First-principles data

* MnCo$_2$Ge (Fm$\bar{3}$m): DFT-HSE06 density of states within about 0.4 eV of the Fermi level 0.480 states/eV per atom, spin polarisation near the Fermi level -30.82 %, largest spin moment on one atom 3.660 μB; vs experimental value: ordered moment 3.25 μB (for Mn, XMCD)
* YTiIr$_2$Al (I$\bar{4}$m2), neutral point defect V$_{Y}$, 25-atom cell: optB88-vdW density of states within about 0.4 eV of the Fermi level 0.679 states/eV per atom
* MgAuP (P3m1), neutral Mg-on-Au antisite (3-fold site), 24-atom cell: DFT-HSE06 density of states within about 0.4 eV of the Fermi level 0.150 states/eV per atom
* Ti$_3$Co$_2$Al$_3$ (P$\bar{6}$2m), neutral point defect Ti$_{Al}$, 24-atom cell: vdW-DF2 density of states within about 0.4 eV of the Fermi level 0.826 states/eV per atom
* MnRh6Ga (Pmmm): DFT-r2SCAN density of states within about 0.4 eV of the Fermi level 0.928 states/eV per atom, largest spin moment on one atom 3.524 μB
* Zn$_7$Al (Fm$\bar{3}$m), point defect Si$_{Al}$, 1 in 4: r²SCAN+SOC density of states within about 0.4 eV of the Fermi level 0.297 states/eV per atom
* Y$_5$Ag$_2$In (I4/mcm), neutral point defect V$_{Y}$ (14-fold site), 32-atom cell: BEEF-vdW density of states within about 0.4 eV of the Fermi level 1.291 states/eV per atom
* TaMoS3Se (P3m1), neutral Mo-on-S antisite (site 3 of 6), 36-atom cell: rev-vdW-DF2 density of states within about 0.4 eV of the Fermi level 0.416 states/eV per atom